Q: What does HSE06 give for an In dopant on a Si site (In_Si) in orthorhombic Cu2SiSSe2 (space group Cmc2_1) (1/6 substitution)?
A: The calculated maximum bandgap in the neighbourhood of the Fermi energy is 1.661 eV and the calculated electronic gap between occupied and empty levels is 0.000 eV.

Task: estimate the r2SCAN+D3(BJ) result for a neutral Bi vacancy (site 1 of 4) in Bi4Sb2Se3Te6 (space group P3m1) (45-atom cell) (remark: doubtful: the moment doesn't fit the electron count, so bands are partly filled on this k-mesh).
Answer: calculated maximum bandgap in the neighbourhood of the Fermi energy 0.375 eV and calculated electronic gap between occupied and empty levels 0.000 eV

Q: What does HSE06 give for a neutral interstitial Cu atom (Cu_i) in rhombohedral TlAsTe2 (space group R3m) (cell size N_atoms = 28)?
A: The calculated maximum bandgap in the neighbourhood of the Fermi energy is 0.616 eV and the calculated electronic gap between occupied and empty levels is 0.000 eV.
In experiments on undoped TlAsTe2 (amorphous), the optical gap is 0.62 eV (300 K).

Q: What does BLYP give for monoclinic Sr2LuBiO6 (space group C2/m) (remark: doubtful)?
A: The calculated maximum bandgap in the neighbourhood of the Fermi energy is 2.173 eV.

Task: estimate the HSE06 result for a Ga dopant on a Cd site (Ga_Cd) (site 3 of 3) in rhombohedral Cd7S4Se3 (space group R3) (1/14 substitution).
Answer: calculated maximum bandgap in the neighbourhood of the Fermi energy 0.530 eV and calculated electronic gap between occupied and empty levels 0.000 eV

Task: estimate the r²SCAN result for a Sr dopant on a Rb site (Sr_Rb) in cubic Rb2LiInF6 (space group Fm-3m) (1/8 substitution).
Answer: calculated maximum bandgap in the neighbourhood of the Fermi energy 6.065 eV and calculated electronic gap between occupied and empty levels 0.000 eV

Q: What does r²SCAN give for a neutral Cs vacancy (V_Cs) in cubic Cs2SrCdCl6 (space group Fm-3m) (cell size N_atoms = 30)?
A: The calculated maximum bandgap in the neighbourhood of the Fermi energy is 4.857 eV and the calculated electronic gap between occupied and empty levels is 0.000 eV.

Q: What does GGA-PBEsol give for cubic zinc peroxide?
A: The calculated maximum bandgap in the neighbourhood of the Fermi energy is 2.222 eV and the calculated electronic gap between occupied and empty levels is 2.222 eV.
In experiments on ZnO2 (Pa-3), the band gap is 4.5 eV (nanostructure, optical measurement).

Task: estimate the HSE06 result for rhombohedral CaBi2HfO6 (space group R3).
Answer: calculated maximum bandgap in the neighbourhood of the Fermi energy 4.390 eV and calculated electronic gap between occupied and empty levels 4.390 eV

Q: What does HSE06 give for YAlO3 (space group R-3c)?
A: The calculated maximum bandgap in the neighbourhood of the Fermi energy is 6.818 eV and the calculated electronic gap between occupied and empty levels is 6.818 eV.

Q: What does optB88-vdW give for PbAt2 (space group C2/m)?
A: The calculated maximum bandgap in the neighbourhood of the Fermi energy is 1.528 eV and the calculated electronic gap between occupied and empty levels is 1.528 eV.

Q: What does HSE06 give for monoclinic Pb7S5Se2 (space group C2/m)?
A: The calculated maximum bandgap in the neighbourhood of the Fermi energy is 0.850 eV and the calculated electronic gap between occupied and empty levels is 0.850 eV.

Task: estimate the BEEF-vdW result for an As dopant on a P site (As_P) (site 2 of 2) in triclinic MgCu2P2O8 (space group P1) (1/8 substitution).
Answer: calculated maximum bandgap in the neighbourhood of the Fermi energy 2.621 eV and calculated electronic gap between occupied and empty levels 0.472 eV

Task: estimate the DD-r2SCANH result for tetragonal zirconium germanate (ZrGeO4) (space group I4_1/a).
Answer: calculated maximum bandgap in the neighbourhood of the Fermi energy 6.743 eV and calculated electronic gap between occupied and empty levels 6.743 eV

Q: What does LDA give for orthorhombic Sc4In2AlN7 (space group Imm2)?
A: The calculated maximum bandgap in the neighbourhood of the Fermi energy is 1.156 eV and the calculated electronic gap between occupied and empty levels is 1.156 eV.

Task: estimate the GGA-PBEsol result for a neutral Sn vacancy in a sheet of SnTeS4 (36-atom cell).
Answer: calculated maximum bandgap in the neighbourhood of the Fermi energy 0.828 eV and calculated electronic gap between occupied and empty levels 0.000 eV

Task: estimate the HSE06 result for Ge substituting for P in LiPVO4F (space group P-1) (1 in 4) (remark: doubtful).
Answer: calculated maximum bandgap in the neighbourhood of the Fermi energy 2.141 eV

Q: What does HSE06 give for Al substituting for B in MnB2TiO6 (space group R-3) (12.5% Al)?
A: The calculated maximum bandgap in the neighbourhood of the Fermi energy is 3.281 eV, the calculated electronic gap between occupied and empty levels is 3.281 eV, the total spin magnetic moment of the cell is 20 μ_B and the largest atomic spin magnetic moment is 4.477 μ_B.

Q: What does r²SCAN give for a neutral In vacancy (V_In) (site 1 of 2) in rhombohedral RbScIn2Cl6 (space group R3) (cell size N_atoms = 30)?
A: The calculated maximum bandgap in the neighbourhood of the Fermi energy is 1.821 eV and the calculated electronic gap between occupied and empty levels is 0.729 eV.

Q: What does HSE12 give for a 2D slab of HgTeSe2?
A: The calculated maximum bandgap in the neighbourhood of the Fermi energy is 2.456 eV and the calculated electronic gap between occupied and empty levels is 2.456 eV.

Q: What does N12-SX give for monoclinic Lu2TiO5 (space group C2/c)?
A: The calculated maximum bandgap in the neighbourhood of the Fermi energy is 3.969 eV and the calculated electronic gap between occupied and empty levels is 3.969 eV.

Q: What does DD-r2SCANH give for Mn substituting for V in wolframite-type InVO4 (space group P2/c) (1 in 4)?
A: The calculated maximum bandgap in the neighbourhood of the Fermi energy is 1.857 eV, the calculated electronic gap between occupied and empty levels is 0.903 eV, the total spin magnetic moment of the cell is 2 μ_B and the largest atomic spin magnetic moment is 2.586 μ_B.

Task: estimate the HSE06+SOC result for monoclinic Sr6SeTe5 (space group C2/m).
Answer: calculated maximum bandgap in the neighbourhood of the Fermi energy 2.273 eV and calculated electronic gap between occupied and empty levels 2.273 eV

Task: estimate the LDA result for a H dopant on an O site (H_O) in cubic tin dioxide (space group Pa-3) (1/16 substitution).
Answer: calculated maximum bandgap in the neighbourhood of the Fermi energy 1.753 eV and calculated electronic gap between occupied and empty levels 0.000 eV
In the lab, undoped SnO2 (tetragonal, P42/mnm) shows a band gap of 3.6 eV.

Task: estimate the DD-RSH-CAM result for tetragonal Al2CS (space group I-42d).
Answer: calculated maximum bandgap in the neighbourhood of the Fermi energy 2.888 eV and calculated electronic gap between occupied and empty levels 2.888 eV

Task: estimate the HSE06 result for a neutral Pb vacancy (V_Pb) (site 2 of 2) in orthorhombic Pb3Sn2S5 (space group Immm) (cell size N_atoms = 30).
Answer: calculated maximum bandgap in the neighbourhood of the Fermi energy 0.687 eV and calculated electronic gap between occupied and empty levels 0.687 eV

Q: What does DD-r2SCANH give for scheelite-type yttrium orthovanadate?
A: The calculated maximum bandgap in the neighbourhood of the Fermi energy is 5.148 eV and the calculated electronic gap between occupied and empty levels is 5.148 eV.
As measured, YVO4 (I41/amd) has an optical gap of 3.7 eV (powder, 295 K, inflection point of the photoluminescence excitation edge).

Task: estimate the DSH result for an As dopant on a Te site (As_Te) in monoclinic ordered WSe1.5Te0.5 (space group P2/m) (1/4 substitution) (remark: doubtful).
Answer: calculated maximum bandgap in the neighbourhood of the Fermi energy 0.842 eV, total spin magnetic moment of the cell 0.250 μ_B and largest atomic spin magnetic moment 0.055 μ_B

Q: What does HSE06 give for an Al dopant on a Ta site (Al_Ta) in rhombohedral double perovskite Ba2BiTaO6 (1/4 substitution)?
A: The calculated maximum bandgap in the neighbourhood of the Fermi energy is 1.640 eV and the calculated electronic gap between occupied and empty levels is 1.021 eV.
As measured, Ba2BiTaO6 (R-3) has a band gap of 3.2 eV (film, 40 nm, optical absorption).

Q: What does r²SCAN give for a neutral K vacancy (V_K) (site 1 of 2) in monoclinic K2SrThS4 (space group P2/m) (cell size N_atoms = 48)?
A: The calculated maximum bandgap in the neighbourhood of the Fermi energy is 2.955 eV and the calculated electronic gap between occupied and empty levels is 0.000 eV.

Task: estimate the r2SCAN0+SOC result for tetragonal Cd7S5Se2 (space group I-4m2).
Answer: calculated maximum bandgap in the neighbourhood of the Fermi energy 2.659 eV and calculated electronic gap between occupied and empty levels 2.659 eV

Q: What does MS2 give for CaHfN2 (space group R-3m)?
A: The calculated maximum bandgap in the neighbourhood of the Fermi energy is 0.714 eV and the calculated electronic gap between occupied and empty levels is 0.714 eV.